DFT results

Calculations on a 4-coordinated vacancy neighboring a pair of dopant atoms in Sn-doped polar HfO$_{2}$ for Δμ(O) = −3.9 eV with HSE06 hybrid DFT yield a thermal ionisation energy of the first trapped electron of 2.89 eV, an optical ionization energy of the first trapped electron of 4.42 eV and a correlation energy (U) of -0.409 eV. With r2SCAN+U, we obtain for scheelite CeGeO$_{4}$ an average volume per atom of 12.1 Å³/atom. Calculations on antimony in copper at −1.5 GPa and 250 °C with PBEsol energies in the five-frequency model (remark: positive pressure is hydrostatic tension) yield an Arrhenius activation energy of the solute diffusivity of 1.80 eV. With r2SCAN meta-GGA, we obtain for CaFeIrSi$_{2}$ (I-4m2) (no spin) an enthalpy of formation of -0.65 eV atom⁻¹. With BEEF-vdW, we obtain for LiScO2 (I41/amd) a computed electronic band gap of 3.99 eV. Calculations on Cs2Nb2B2O9 (Cm) with r2SCAN meta-GGA yield an enthalpy of formation of -2.69 eV atom⁻¹. Calculations on BaSn (Cmcm) with r2SCAN meta-GGA yield a D$_{calc}$ of 5.32 g/cc, a decomposition energy ΔE$_{d}$ (compound minus competing phases) of -60 meV atom⁻¹, a crystal binding energy relative to isolated atoms of 3.50 eV atom⁻¹ and a total density of states (TDOS) at E$_{F}$ of 0.25 per eV per atom. With RPBE, we obtain for a (103) slab of DyNi2Ge2 (I4/mmm, no. 139) a nitrogen adsorption energy calculated with the RPBE functional of 0.12 eV. With VASP (PBE, half hole), we obtain for a surface of HO–Si(CH$_{2}$)(O)–O–Si–CCH dimer units strained to ε = +0.5% an oxygen 1s binding-energy shift ΔE$_{B}$ of 0.84 eV and a ΔE$_{B}$(Si 2p) of the right atom of 1.41 eV. Calculations on Si: the Si(001) surface with 3 Ge and 2 H added, and 1 Si removed, structure 2296ab with r2SCAN meta-GGA yield an E − E$_{initial}$ of -0.39 eV. With r2SCAN+rVV10, we obtain for L12 NaPb$_{3}$ an average volume per atom of 28.6 Å³/atom. In the lab, it shows a volume of 29.13 Å³/atom (diffraction). With r2SCAN meta-GGA, we obtain for Y$_{3}$GaPI (P3m1) (remark: the magnetic order is undecided) a maximum atomic magnetic moment μ$_{max}$ of 0.07 μB, a net magnetization of 0.02 T and a spin polarization ratio at the Fermi energy (absolute value) of 39 %. With r2SCAN+rVV10, we obtain for LaRu$_{2}$Si$_{2}$ (I4/mmm) a net magnetization of 0.00 μB/atom. With r2SCAN meta-GGA, we obtain for Cs$_{2}$Ag$_{2}$GeS$_{4}$ (Pccm) an average volume per atom of 28.9 Å³/atom. With r2SCAN+rVV10, we obtain for Y$_{5}$IrPt$_{2}$As$_{2}$ (Cmcm) (no spin) an enthalpy of formation of -1.37 eV atom⁻¹. Calculations on the MgHgBi(101) surface (Pnma) with RPBE yield a chlorine adsorption energy calculated with the RPBE functional of -1.03 eV. With r2SCAN's harmonic phonons, we obtain for antiperovskite Li$_{3}$OBr a fixed-lattice zero-point renormalisation (ZPR) of the bandgap using r2SCAN phonons of -375 meV and a ΔE$_{g}$(300 K) at fixed lattice parameters with r2SCAN phonons of -451 meV. Calculations on Nd$_{4}$HfTi$_{3}$O$_{14}$ (R-3m) with r2SCAN meta-GGA yield a bulk modulus of 194 GPa. Calculations on CsAu$_{4}$InS$_{4}$ (P4$_{2}$/nmc) with r2SCAN+rVV10 yield an enthalpy of formation of -0.46 eV atom⁻¹. Calculations on CuNbMoS$_{4}$ (Pm) (face: (0 0 1)) with r2SCAN, with faces that a learned potential relaxed and DFT didn't yield a formation energy of a 5 nm nanoparticle from MLIP-relaxed slabs (no DFT relaxation) of -0.815 eV atom⁻¹. Calculations on InPS4 (C2/m) with HSE06 hybrid DFT yield a computed electronic band gap of 2.32 eV. Measurements on InPS4 (I-4) find a band gap of 3.44 eV. Calculations on SrYAsS (R3m) with r2SCAN meta-GGA yield a bulk modulus of 63 GPa. Calculations on HfSeS (P2$_{1}$/m) with r2SCAN+rVV10 yield a net magnetization of 0.00 μB/atom. Calculations on Ba$_{3}$PdO (Pnma) (compare: mixture) with DFT-LDA yield a volume in the local-density approximation of 27.40 Å³/atom and a formation energy in the local density approximation of -1.367 eV atom⁻¹. Calculations on GaIn3As4 on Ga2AsSb at +0.5% strain, cation first with DFT (PBEsol) yield an unsigned barrier strain of 1.08 %. With our DFT code (r2SCAN), we obtain for the 4H polytype of SiC containing 10^17.9 Al dopant atoms/cm³ after growth at 1750 °C with anion share 0.8 (remark: an upper limit) a log10 of the number of compensating elementary charges per cm³ of 12. Calculations on the (101) surface of LiBaIr (P4/nmm) with r2SCAN+rVV10 yield an E$_{surf}$ of 0.55 J/m2. With HSE06 hybrid DFT, we obtain for beta-Li$_{3}$PO$_{4}$ (Pmn2$_{1}$) a computed direct band gap of 8.13 eV. Experiment gives Li3PO4 (Pnma) an optical gap of 8.16 eV (single crystal, 293 K, optical absorption edge at K = 100 cm-1). Calculations on the YZrTe(110) surface (P4/nmm) with DFT (PBE) yield an E$_{surf}$ of 1.11 J/m2. Calculations on CaInAlTe4 (P4/nbm) with r2SCAN+rVV10 yield an average volume per atom of 33.0 Å³/atom. With the study of a defect (r2SCAN, against HSE06's band edges), we obtain for interstitial H in Ca4SiN4 (P21/c) a defect formation energy of interstitial hydrogen in the +1 charge state for E$_{F}$ at the top of the valence band of -0.91 eV and a ΔH$_{f}$ of the defect at E$_{F}$ = E$_{VBM}$ + E$_{g}$/2 in its most favorable growth limit of 0.34 eV. With r2SCAN meta-GGA, we obtain for Zn$_{3}$S$_{2}$Cl$_{2}$ (Cm) an average volume per atom of 22.6 Å³/atom.